DFT results

Q: What does r2SCAN meta-GGA give for NiPd4 in I4/mmm?
A: The shear modulus of elasticity is 67 GPa and the Young's modulus is 180 GPa.

Task: estimate the DFT (PBEsol) result for Al4SiC4 in #62 (compare: mixture).
Answer: GGA-PBEsol bandgap Eg 1.14 eV
When Al4SiC4 (hexagonal, P63mc) is measured, the band gap is 2.4 eV (single crystal, UV-Vis-NIR transmittance).